{"formula": "BiAgK2", "sg": "Cmcm", "xc": "HSEsol", "cell volume per atom [A^3/atom]": 35, "experiment": "BiAgK2 (C2221): volume = 35.01 Å³/atom (diffraction)"}
{"formula": "vimsite (CaB2O6H4)", "xc": "r²SCAN+rVV10", "cell volume per atom [A^3/atom]": 8, "experiment": "volume = 8.18 Å³/atom (diffraction)"}
{"formula": "UPdSb", "sg": "P63/mmc", "xc": "DFT-r2SCAN", "cell volume per atom [A^3/atom]": 24}
{"formula": "VMn2Cl6", "sg": "P-31m", "xc": "r²SCAN+U+rVV10", "cell volume per atom [A^3/atom]": 21}